{"formula": "RbKRhF6", "sg": "F-43m, no. 216", "case": "+0.75% uniaxial strain parallel to [001]", "xc": "SevenNet-l3i5 (machine-learned potential)", "volume [Å³ per atom]": 18.2}
{"formula": "LiSbTe2", "sg": "R3m, no. 160", "xc": "DFT (PBE)", "volume [Å³ per atom]": 36.9}
{"formula": "rocksalt BaSe", "xc": "PW91", "volume [Å³ per atom]": 37.0, "expt.": "volume = 35.94 Å³/atom (diffraction)"}
{"formula": "ordered Mg0.875Zn0.125O", "sg": "Cmmm, no. 65", "xc": "DFT (PBEsol)", "volume [Å³ per atom]": 9.4}
{"formula": "ordered Ga0.5Al0.5N", "sg": "P3m1, no. 156", "xc": "AM05", "volume [Å³ per atom]": 11.0}
{"formula": "K2SeBr6", "sg": "Fm-3m, no. 225", "case": "under biaxial strain of +0.5% in the (001) plane", "xc": "PET-OMAD-S (machine-learned potential)", "volume [Å³ per atom]": 30.9, "expt.": "unstrained K2SeBr6 (Fm-3m): volume = 30.91 Å³/atom (diffraction)"}
{"formula": "Sc2GeSiO7", "sg": "Cm, no. 8", "xc": "PET-OMat-S (machine-learned potential)", "volume [Å³ per atom]": 12.3}
{"formula": "SrTiO3", "sg": "Imma, no. 74", "xc": "DFT (PBE)", "volume [Å³ per atom]": 12.2, "expt.": "SrTiO3 (Pm-3m): volume = 11.91 Å³/atom (diffraction)"}
{"formula": "Al5InAs3P3", "sg": "P1, no. 1", "case": "+3.6% uniaxial strain parallel to [100]", "xc": "DFT (PBEsol)", "volume [Å³ per atom]": 22.8}
{"formula": "Sb", "sg": "P4/mmm, no. 123", "xc": "r2SCAN+D4", "volume [Å³ per atom]": 29.0, "expt.": "Sb (R-3m): volume = 30.21 Å³/atom (299 K, diffraction)"}
{"formula": "MoSiC2", "sg": "P3m1, no. 156", "xc": "PET-OMat-S (machine-learned potential)", "volume [Å³ per atom]": 11.6}
{"formula": "La2NiSiTe6", "sg": "P4/mmm, no. 123", "case": "under 5 GPa pressure", "xc": "DFT (PBEsol)", "volume [Å³ per atom]": 25.7}